{"compound": "trigonal ScCu3Al2O6", "space_group": "No. 164", "method": "hybrid DFT (HSE06)", "theoretical E_gap [eV]": 3.4}
{"compound": "hexagonal LaIrZn", "space_group": "No. 187", "method": "r2SCAN+SOC", "heat of formation [eV/atom]": -0.6}
{"compound": "rhombohedral Sr2AsBr", "space_group": "No. 166", "method": "DFT (r2SCAN)", "theoretical minimum vertical band gap [eV]": 1.828}
{"compound": "orthorhombic InAlBSb3", "space_group": "No. 31", "method": "DFT (PBEsol)", "bulk elastic modulus [GPa]": 57}
{"compound": "rock-salt SrSe", "space_group": "No. 225", "system": "-2.4% (001) biaxial strain", "method": "r2SCAN+D3(BJ)", "atomic volume [Å3/atom]": 29, "experiment": "unstrained SrSe (Fm-3m): volume 30.23 Å³/atom (diffraction)"}
{"compound": "orthorhombic ordered AlP0.25As0.75", "space_group": "No. 25", "method": "DFT (PBEsol)", "heat of formation [eV/atom]": -0.5}
{"compound": "rhombohedral CaPtAuIn", "space_group": "No. 160", "method": "SevenNet-l3i5 (machine-learned potential)", "remark": "without LO-TO splitting", "maximum zone-center phonon frequency (no LO-TO splitting) [cm⁻¹]": 194}
{"compound": "Mg4InGaAs2N8", "space_group": "Pm", "method": "MACE-MPA-0 (machine-learned potential)", "G_Hill [GPa]": 62.85, "Hill-averaged Young's modulus [GPa]": 162.1, "Poisson's ratio (Voigt–Reuss–Hill average)": 0.290, "polycrystalline P-wave velocity [km/s]": 6.918, "aggregate shear-wave velocity VS [km/s]": 3.764, "elastic Debye temperature θD [K]": 535.5}
{"compound": "tetragonal BaPb2MgO", "space_group": "No. 123", "method": "DFT (PBEsol)", "c33 [GPa]": 126.5, "c44 [GPa]": 14.30, "Poisson's ratio (Voigt–Reuss–Hill average)": 0.294, "polycrystalline P-wave velocity [km/s]": 3.236, "aggregate shear-wave velocity VS [km/s]": 1.748, "elastic Debye temperature θD [K]": 195.0}
{"compound": "SrZnC2O6", "space_group": "R-3", "method": "DD-PBE0", "theoretical E_gap [eV]": 8.0}
{"compound": "trigonal Ga3NPSb", "space_group": "No. 156", "method": "PET-MAD-S 1.6 (machine-learned potential)", "heat of formation [eV/atom]": -0.1}
{"compound": "A15 Nb3Rh", "system": "+1% (111) biaxial strain", "method": "DFT (PBEsol)", "remark": "without LO-TO splitting", "maximum zone-center phonon frequency (no LO-TO splitting) [cm⁻¹]": 280}